Calculations on ScPa<sub>3</sub>N<sub>4</sub> [P4/nmm, No. 129] with DFT-r2SCAN yield a theoretical VBM–CBM gap of 0.0 eV.

Calculations on ordered GeSe<sub>0.5</sub>S<sub>0.5</sub> [R3m, No. 160] with DFT-HSE06 yield a theoretical VBM–CBM gap of 0.7 eV. As measured, GeSe0.5S0.5 (alloy, Pnma) has a band gap of 1.38 eV (polarised absorption and photoreflectance).

With DFT-HSE06, we obtain for NaMgZn<sub>2</sub>InS<sub>5</sub> [P2<sub>1</sub>/m, No. 11] a theoretical VBM–CBM gap of 2.6 eV.

Calculations on HgZn<sub>2</sub> [P-3m1, No. 164] with DFT-r2SCAN yield a theoretical VBM–CBM gap of 0.0 eV.

Calculations on SnP<sub>3</sub> [R-3m, No. 166] with r2SCAN+rVV10 yield a theoretical VBM–CBM gap of 0.0 eV.

With HSEsol, we obtain for ordered AgCd<sub>2</sub>InTe<sub>0.25</sub>Se<sub>3.75</sub> [Pm, No. 6] a theoretical VBM–CBM gap of 1.1 eV.

With r2SCANh, we obtain for Li<sub>7</sub>BiSe<sub>2</sub> [Ibam, No. 72] a theoretical VBM–CBM gap of 2.1 eV.

With G0W0 with spin-orbit coupling, we obtain for BeIn<sub>2</sub>O<sub>4</sub> [Pnma, No. 62] a theoretical VBM–CBM gap of 4.1 eV.

With DFT-HSE06, we obtain for Na14Cd3Sb4O20 [P1] a theoretical VBM–CBM gap of 3.5 eV.

Calculations on SrCaScTaO6 [Pc] with DFT-r2SCAN yield a theoretical VBM–CBM gap of 4.2 eV.

With vdW-DF3-opt2, we obtain for In<sub>3</sub>W<sub>4</sub>Se<sub>11</sub> [P-3, No. 147] a theoretical VBM–CBM gap of 0.9 eV.

Calculations on Ru2GeSi [Fm-3m] with DFT-r2SCAN yield a theoretical VBM–CBM gap of 0.0 eV. When RuSi0.5Ge0.5 (alloy, P213) is measured, the band gap is 0.2 eV (electrical transport).